Within DFT-PBE, trigonal MnFe2Ni9 (P-3m1) (+3% biaxial strain parallel to (0001), zero out-of-plane strain) is found to have a net spin moment of 1.24 μB/atom.
Na3BN2 (P21/c) (+1.6% biaxial strain in the (100) plane, other dimensions held) was studied in rev-vdW-DF2, where its me* equals 0.45 m₀.
CdB2HfO6 (R-3) was studied in SevenNet-0 (machine-learned potential), where its volume per atom equals 11.2 Å³/atom.
orthorhombic TiVSi2 (Pmm2) ((010) plane strained biaxially by +2.4%) was studied in MACE-MPA-0 (machine-learned potential), where its strain energy per atom equals 7.561 meV atom⁻¹ and its average in-plane stress (tensile positive) equals 3.438 GPa.
tetragonal Ba3Hf3Al2O2 (P-4m2) was studied in r²SCAN+rVV10 (remark: doubtful: it includes the strain energy of another functional's geometry), where its formation energy equals -0.84 eV atom⁻¹.
Within PET-OMat-S (machine-learned potential), orthorhombic RuCoPdSi6 (Imm2) is found to have a polycrystalline shear modulus in the Voigt-Reuss-Hill approximation of 56.05 GPa, an E_Hill of 148.8 GPa, a Poisson's ratio νH in the Hill approximation of 0.328, a longitudinal wave velocity of the polycrystalline aggregate of 6.284 km/s, an isotropic aggregate VS of 3.182 km/s and an elastic-constant Debye temperature TD of 435.5 K.
Within DFT-PBE, rhombohedral NbReS2Se2 (R3m) ((0001) plane strained biaxially by +1%) (remark: doubtful: the average over energy may be far from the value at the Fermi level itself, and can even change the other way) is found to have a density of states within about 0.2 eV of the Fermi energy of 0.666 states/eV per atom.
Within r²SCAN+D3(BJ), trigonal Ga4TeSeS2 (P3m1) (remark: doubtful: it includes the strain energy of another functional's geometry) is found to have a formation energy of -0.64 eV atom⁻¹.
orthorhombic Ag3Sn (uniaxial strain ε = +0.8% along [001]) was studied in DFT (LDA), where its density of states within about 0.2 eV of the Fermi energy equals 0.273 states/eV per atom, its strain energy per atom equals 0.289 meV atom⁻¹ and its uniaxial stress σ (positive in tension) equals 0.551 GPa.
Within DFT-PBE, K3VO4 (I-42m) (at 4 GPa) is found to have a calculated band gap of 3.74 eV.
orthorhombic Sc3GaN4 (Cmmm) was studied in GW (G₀W₀@PBE), where its calculated smallest direct gap equals 1.380 eV.
1T-SnSe2 was studied in optB88-vdW, where its calculated band gap equals 0.29 eV. As measured, SnSe2 (P-3m1) has a band gap of 1.21 eV (1T layered hexagonal (trigonal), 77.6 K, scanning tunneling spectroscopy).
Sn2HfRuO6 (I4/m) was studied in MACE-MPA-0 (machine-learned potential), where its volume per atom equals 13.2 Å³/atom.
Within optB86b-vdW, hexagonal K4PCl (P-6m2) is found to have a me* of 0.18 m₀.
orthorhombic Pd4S5F3 (Imm2) was studied in CHGNet 0.3.0 (machine-learned potential), where its volume per atom equals 18.9 Å³/atom.
tetragonal Y2ScAlO6 (P4/mmm) (lattice parameters set to La2ScAlO6 values) was studied in DFT-PBE, where its me* equals 0.54 m₀.